First-principles data

Within r2SCAN, the (111) surface of ScHf2Ga3 (Amm2) is found to have a γ$_{surf}$ of 1.62 J m-2.

Within an optimally tuned hybrid with spin-orbit coupling, Zn$_4$CdSe$_5$ (I$\bar{4}$) is found to have a computed E$_g$ of 2.64 eV. In the lab, Cd0.2Zn0.8Se (alloy, zincblende, F-43m) shows a band gap of 2.37 eV (film, 300 K, spectroscopic ellipsometry).

Within r2SCAN, Ag6ScF12 (R-3) is found to have a density ρ of 5.46 g/cc, an energy relative to competing phases of 9 meV atom⁻¹ and an E$_{coh}$ of 3.56 eV/atom.

awaruite (Ni$_3$Fe) (start: r²SCAN) was studied in G0W0 from r2SCAN, where its τ$_e$ at 2 eV (G₀W₀) equals 4.1 fs, its λ$_{IMFP}$ of electrons at an energy of 2 eV (G0W0) equals 3.6 nm, its hot-hole lifetime at 2 eV (G0W0) equals 4.0 fs, its G0W0 hole inelastic mean free path at 2 eV equals 0.8 nm, its λ$_{IMFP}$ of electrons at an energy of 5 eV (G0W0) equals 1.5 nm and its G₀W₀ majority-to-minority electron IMFP ratio λ↑/λ↓ at 2 eV equals 10.5.

Ga$_2$BiSe$_4$ (P4/nnc) was studied in r2SCAN+rVV10, where its E$_f$ equals -0.63 eV/atom.

alpha-VTeO$_4$ (P2$_1$/c) was studied in Meep, on r2SCAN+U+rVV10 with the gap of HSE06, where its wire-grid polarizer extinction ratio at 365 nm equals 0.3 dB and its transmittance of the wire-grid polariser at a wavelength of 365 nm equals 96 %.

Within G0W0 from r2SCAN, before the exciton, BiTeO$_4$ (Cc) is found to have a computed G0W0 band gap without excitonic effects of 4.22 eV.

Ti$_3$GeO$_8$ (P2/m) was studied in r2SCANh, where its cell volume per atom equals 10.0 A^3/atom.